Within Stillinger-Weber (force field), wurtzite CdSe in P63mc (-0.75% biaxial strain in the (0001) plane) is found to have an energy difference ΔE with respect to the unstrained lattice of 1.128 meV per atom and a mean biaxial stress (tension positive) of -0.875 GPa. Within r2SCAN+D4, Au4C2N3F3 in P-62m (remark: doubtful) is found to have a density of states within about 0.4 eV of the Fermi energy of 0.533 states/eV per atom. A 2D form of Ga2Te3 was studied in DFT (PBEsol), where its density of states within about 0.2 eV of the Fermi energy equals 0.455 states/eV per atom. Ti3CrN in Pm-3m (1.5 GPa) was studied in DFT (PBEsol) (remark: doubtful), where its maximum local spin moment equals 1.651 Bohr magnetons. AlB2-type YB2 in P6/mmm was studied in rev-vdW-DF2, where its computed band gap equals 0.00 eV. Experiment gives it a band gap of 0 eV (metallic, no gap). ordered CsCl0.8I0.2 in P4/mmm was studied in PBE0@PBE, where its computed direct gap Eg,dir equals 5.785 eV. MgCd2SSe2 in P-3m1 was studied in DFT (PBE), where its volume per atom equals 21.8 Å^3/atom. A 2D form of ZrTi2SnS8 was studied in MS2, where its E_vac − E_VBM equals 6.45 eV. Within DFT (LDA), ordered Sn0.5Ge0.5Se2 in P-3m1 (remark: doubtful: it relaxed to a cell whose proportions differ from the given one's by over 8%) is found to have an elastic tensor component C44 of 11.63 GPa and a Poisson's ratio (Hill) of 0.358. ordered Sn0.5Ge0.25Si0.25O2 in P-4m2 was studied in LAK (remark: doubtful), where its reciprocal of the direction-averaged inverse hole effective mass equals 3.443 m₀. Within DFT (LDA), C in Fd-3m is found to have a computed direct gap Eg,dir of 5.624 eV. Experimentally, C (Fd-3m) has a smallest direct gap of 7.3 eV (diamond, 298 K). Eu2Au2Al in P4/mbm was studied in PBE+U, where its maximum local spin moment equals 6.760 Bohr magnetons. Within DFT (LDA), CoAl5 in P4/mmm is found to have a computed band gap of 0.00 eV. Within DFT (PBEsol), MgScCH in P4/mmm is found to have a volume per atom of 11.5 Å^3/atom. ordered MnSe0.5Te0.5 in P4mm was studied in LDA (VWN), where its density of states within about 0.2 eV of the Fermi energy equals 0.705 states/eV per atom, its average electron speed at the Fermi level equals 2.572 10⁵ m/s, its electron spin polarization in an energy window around EF equals 45.54 % and its maximum local spin moment equals 1.491 Bohr magnetons. ordered Mg0.5Zn0.5O in P4mm (+1.5% [001] uniaxial strain) was studied in vdW-DF-cx, where its computed band gap equals 1.95 eV. In experiments on Mg0.5Zn0.5O (alloy, P63mc), the band gap is 4.5 eV (film). Within DFT (PBEsol), ZrTa5C6 in P-3m1 (-3% biaxial strain parallel to (0001)) is found to have a computed band gap of 0.00 eV. stishovite (SiO2) in P42/mnm (+4.5% uniaxial strain along [110], other dimensions held) was studied in DFT (PBEsol), where its nearest-neighbor distance averaged over all atoms equals 1.774 Å, its shortest Si–neighbor distance in the first coordination shell equals 1.761 Å and its maximum distance from Si to its first-shell neighbors equals 1.918 Å. Within DFT (PBEsol), HfNbN2 in P4/mmm is found to have a density of states within about 0.2 eV of the Fermi energy of 0.424 states/eV per atom and an average electron speed at the Fermi level of 8.636 10⁵ m/s. Within PET-OMat-S (machine-learned potential), Ce4AuAgCu2 in Pmmm is found to have a VRH shear modulus G of 30.57 GPa and a modulus of elasticity (Hill average) of 79.39 GPa. TiNbGe2Si2 in C2 was studied in PET-OMat-S (machine-learned potential) (remark: without LO-TO splitting), where its highest-frequency Γ mode without LO–TO splitting equals 356 1/cm. Within DFT (PBE), Cd2AgAl in F-43m is found to have a density of states within about 0.2 eV of the Fermi energy of 0.393 states/eV per atom, an unscreened plasma energy averaged over polarisation directions of 8.796 eV and a ρ0λ averaged over transport directions of 7.912 10⁻¹⁶ Ω m². Within DFT (r2SCAN), Cs2MoNaF6 in Fm-3m (+2.4% biaxial strain parallel to (111)) is found to have a maximum local spin moment of 1.729 Bohr magnetons, an energy difference ΔE with respect to the unstrained lattice of 4.618 meV per atom and a mean biaxial stress (tension positive) of 1.719 GPa. Within GLLB-SC, Cd3Zn3STe5 in Cm (-0.5% biaxial strain parallel to (001)) is found to have a computed direct gap Eg,dir of 1.341 eV.